Calculated properties

compound	space group	system	measured	theory	V/N [Å3/atom]
Cd3S2Te	I-4m2	-	-	r2SCAN+D3(BJ)	27.9
Pt3NbS6Se2	P2/m	-	-	PBE+D3(BJ)	18.7
Pt3S2Se4	C2/m	50% unlike-species pairs, C2/m ordering	-	PBE+D3(BJ)	19.0
gallium(II) sulfide (GaS)	P-6m2	-	GaS (P63/mmc): volume = 21.57 Å³/atom (diffraction)	CHGNet 0.3.0+D3(BJ) (machine-learned potential)	20.7
MoWLa2N6	Pmm2	ε_[010] = +2.4%, uniaxial	-	r2SCAN+rVV10	13.2
NaCl-type strontium sulphide	-	-	volume = 27.14 Å³/atom (diffraction)	SevenNet-l3i5 (machine-learned potential)	27.9
Ga6PAs5	Cm	-	-	DFT-PBE	23.2
NiPtSi2	P4mm	ε_[100] = +2%, uniaxial	-	rev-vdW-DF2	13.4
Ti2SrBaSe6	P4/mmm	at a pressure of 4 GPa	-	MACE-MPA-0 (machine-learned potential)	23.9
CdZn4Te5	I-4m2	at 2 GPa	-	bond-order (force field)	27.6
magnesium orthosilicate (Mg2SiO4)	P-3m1	initially C2/m	Mg2SiO4 (Pnma): volume = 10.33 Å³/atom (298 K, diffraction)	DFT-PBEsol	10.8
AgCuGa2Se4	I-4	-	-	MACE-MPA-0+D3(BJ) (machine-learned potential)	23.2
Ge2SSe3	C2	+1% isotropic strain within the (100) plane	-	SevenNet-0 (machine-learned potential)	28.7
HfZrSnO6	P3m1	-	-	SevenNet-0 (machine-learned potential)	11.3
SnSi2O6	C222	ε_[010] = -1.2%, uniaxial	-	DFT-PBEsol	16.2
SnIn6Au2	P-3m1	+2.4% isotropic strain within the (0001) plane	-	SevenNet-0 (machine-learned potential)	27.4